Calculated properties

| compound | space group | case | observed | theory | remark | result |
|---|---|---|---|---|---|---|
| MoReSSe3 | P3m1 | at 2 GPa | - | PBE+D3(BJ) | - | atomic volume 18 Å^3/atom |
| BiSbSeTe2 | - | two-dimensional crystal | - | optB88-vdW | - | computed Eg 0.8 eV |
| SnMg2SiN4 | #82 | - | - | LDA | - | computed lowest direct band-gap energy E_dir 2.581 eV |
| AlIn5SbAs5 | Pm | - | - | r2SCAN | doubtful: the gap is so narrow that the bands may be inverted | average electron effective mass 0.02 mₑ |
| wurtzite ZnS | - | +1.5% biaxial strain in the (10-10) plane | unstrained ZnS (2H, P63mc): band gap = 3.91 eV (2 K, gap at Gamma) | GW (G₀W₀@PBE) | - | computed Eg 3.2 eV |
| SnSi2O6 | #5 | -1% uniaxial strain along [001] | - | PBEsol | - | computed Eg 3.3 eV |
| ScVBi2O6 | C2/c | - | - | r2SCAN | - | maximum spin magnetic moment on a single atom 1.820 μ_B |
| shandite Pb2Ni3S2 | - | - | - | PBEsol | - | computed Eg 0.0 eV |
| Ta2WCN2 | Amm2 | +3% uniaxial strain along [010], other dimensions held | - | r2SCAN+rVV10 | - | DOS near EF (about ±0.2 eV) 0.134 states/eV per atom; strain energy Es 17.29 meV per atom; uniaxial stress (+ tensile, − compressive) 16.15 GPa |
| MnFeNi2 | Pmm2 | -1.2% uniaxial strain along [100] | - | PBEsol | - | atomic volume 11 Å^3/atom |
| VNb | #65 | - | - | r2SCAN | - | atomic volume 16 Å^3/atom |
| Cd2Be2Se3Te | #156 | - | - | PBEsol | - | Debye characteristic temperature from elastic data 236.7 K |
| LaTe3 | - | sheet, +1% biaxial strain in its plane | - | PET-MAD-S 1.6 (machine-learned potential) | - | strain energy Es 2.509 meV per atom; mean in-plane stress (σxx + σyy)/2 (negative in compression) 1.580 N/m |
| CdSnO2 | Pm | - | - | PBE | - | atomic volume 18 Å^3/atom |
| Zr2GeO6 | #139 | - | - | SCAN | doubtful: it includes the strain energy of another functional's geometry | ΔEf -2.8 eV atom⁻¹ |
| Sn4Ag3Au2Ni3 | #10 | - | - | PBE | - | DOS near EF (about ±0.4 eV) 0.405 states/eV per atom |
| Sn2Cu2La | #129 | +1.5% uniaxial strain along [001] | unstrained Sn2Cu2La (P4/nmm): a = 4.464, c = 10.509 Å (diffraction) | r2SCAN | - | cell parameter a 4.469 Å; unit-cell parameter c 10.80 Å; density ρ 7.750 g/cm^3; average nearest-neighbour interatomic distance 2.764 Å; distance from lanthanum to the closest atom in its first coordination shell 3.390 Å; largest La–ligand distance in the first coordination shell 3.593 Å |
| ZrHfO4 | #115 | - | - | PBE0 | - | computed Eg 6.7 eV |
| cubic TaBiBa2O6 | - | +3% uniaxial strain along [111] | - | PBE | - | average electron effective mass 0.56 mₑ |
| ZrHfSi2O8 | #82 | +1% uniaxial strain along [001] | - | HSE06 | - | computed Eg 6.2 eV |
| K2NiF4 | I4/mmm | - | a = 4.013, c = 13.088 Å (K2NiF4 type) | PBEsol | not the ground state | density ρ 3.404 g/cm^3; average nearest-neighbour interatomic distance 2.173 Å; cell parameter a 4.002 Å; unit-cell parameter c 12.96 Å; average distance from the Ni site to its 6 nearest neighbors 1.999 Å |
| Ni3FeB4 | #6 | - | - | PET-OMat-S (machine-learned potential) | - | atomic volume 8 Å^3/atom |
| EuLuCl6 | P-6 | - | - | PBEsol | - | cell parameter a 7.332 Å; unit-cell parameter c 3.982 Å; density ρ 4.834 g/cm^3; average nearest-neighbour interatomic distance 2.769 Å |
| SnZn4SiO8 | #216 | - | - | PBE+D3(BJ) | - | computed Eg 1.4 eV |